tetragonal perovskite BaTiO3, +0.5% uniaxial strain parallel to [001] / hybrid DFT (HSE06) / computed energy gap 3.31 eV; vs experiment: unstrained BaTiO3 (perovskite, P4mm): band gap = 3.3 eV (approximate)
AuMnC2O6 (space group R-3), under 5 GPa pressure / MACE-MPA-0 (machine-learned potential) / mean atomic volume 11.1 Å³ per atom
WMoTe4 (space group P21/m) / LAK / computed energy gap 0.00 eV
wurtzite AlN (space group P63mc) / HSEsol / computed energy gap 5.34 eV; vs experiment: band gap = 5.9 eV (hexagonal, 293 K)
Na2SeO (space group P-6m2) / DFT-PBE / density 2.958 g/cm3 / average nearest-neighbor distance 2.392 angstrom / cell parameter a 4.303 angstrom / c-axis length 9.870 angstrom / mean distance between the sodium site and the 6 closest atoms 2.786 angstrom
TaRu (space group P4/mmm), under 3 GPa pressure / DFT-PBEsol / mean atomic volume 15.3 Å³ per atom; vs experiment: TaRu (P4/mmm) at ambient pressure: volume = 15.79 Å³/atom (diffraction)
α-Fe / DFT-PBE / bulk modulus K 197 GPa; vs experiment: bulk modulus = 169.8 GPa (293 K, soft)
Mn3Pd (space group Pm-3m) / DFT-PBEsol (remark: not the ground state) / bulk modulus K 272 GPa
Gd2AsO2 (space group I4/mmm) / MACE-MPA-0 (machine-learned potential) / frequency of the lowest Γ-point optical mode (negative values denote imaginary frequencies) 13.62 cm⁻¹
ZrNbN2 (space group I41/amd) / rSCAN / density of states at the Fermi level 0.414 states/eV per atom
Sn5Ge3 (space group P-43m) / optB86b-vdW / computed energy gap 0.00 eV
Cu2SiP2 (space group Pmmm), at 20 GPa / DFT-PBEsol / density of states within about 0.2 eV of the Fermi energy 0.301 states/eV per atom
HfTiO4 (space group Pc), (001) in-plane biaxial strain of -1% / DFT-PBE (remark: doubtful) / hole effective mass (harmonic mean over directions) 2.980 m_0
Mo4RuCo (space group R-3m), at 6 GPa / DFT (LDA) / mean atomic volume 15.3 Å³ per atom
InGa3Te4 (space group P3m1), (0001) in-plane biaxial strain of -2% / PBE+D3(BJ) / out-of-plane strain normal to (0001) 1.113 %
AgCd2FeO4 (space group P2/m) / DFT-PBE / heat of formation -0.85 eV per atom
InBiFe2O6 (space group R3) / DFT-PBE (remark: doubtful) / computed energy gap 0.80 eV
AlB2N3 (space group P3m1) / WC / density of states within about 0.4 eV of the Fermi energy 0.195 states/eV per atom
NaH2As3O9 (space group P-1) / HSE06@PBE / computed energy gap 4.97 eV
NaLiGe2 (space group Imm2) / DFT-PBEsol / density of states within about 0.2 eV of the Fermi energy 0.151 states/eV per atom / ⟨vF⟩ 4.322 10⁵ m/s
Cd2SSe (space group P-4m2), -3% biaxial strain in the (001) plane / DFT-PBEsol (remark: without LO-TO splitting) / ω_max(Γ) 264 cm⁻¹
Cs2LiInCl6 (space group R-3m) / SevenNet-l3i5 (machine-learned potential) / heat of formation -1.70 eV per atom
AlB2-type YB2 (space group P6/mmm) / DFT-PBEsol / cell parameter a 3.274 angstrom / c-axis length 3.821 angstrom / density 5.174 g/cm3 / average nearest-neighbor distance 2.156 angstrom / min. Y–1NN distance 2.688 angstrom / distance from yttrium to the furthest atom in its first coordination sphere 2.688 angstrom; vs experiment: a = 3.298 Å (AlB2 type), density = 5.07 g/cm³ (AlB2 type, calculated from lattice constants, X-ray density)
cubic Li3Bi / rVV10 / computed smallest direct gap 0.940 eV
sapphire (Al2O3), (0001) in-plane biaxial strain of -2.4% / GLLB-SC / average electron effective mass 0.43 m_0
CuCd4As3 (space group P-6m2), under 1 GPa pressure / DFT-PBEsol / mean atomic volume 20.8 Å³ per atom
Ga3AlN4 (space group P-43m), -0.5% uniaxial strain parallel to [111] / HSE06@PBE / computed energy gap 3.65 eV; vs experiment: Al0.25Ga0.75N (alloy, amorphous): optical gap = 4.1 eV (film, from transmission cutoff near 300 nm, UV-visible transmission)
Ti2NBr (space group P-6m2), (0001) in-plane biaxial strain of +2% / DFT (r2SCAN) / density of states within about 0.2 eV of the Fermi energy 0.491 states/eV per atom / ⟨vF⟩ 3.093 10⁵ m/s
TaNI, two-dimensional crystal / DFT (LDA) / cell parameter a 3.319 angstrom / average nearest-neighbor distance 2.317 angstrom / z_max − z_min of the atomic positions 8.087 angstrom
RuCoNi3Al5 (space group Amm2), -1.5% uniaxial strain parallel to [010] / DFT (LDA) / total magnetic moment per atom 0.02 μB per atom
anti-Ruddlesden-Popper Sr4Sb2O (space group I4/mmm) / DFT-PBE / computed energy gap 1.03 eV
In3As2Sb (space group Imm2) / PBE+D3(BJ) / computed energy gap 0.00 eV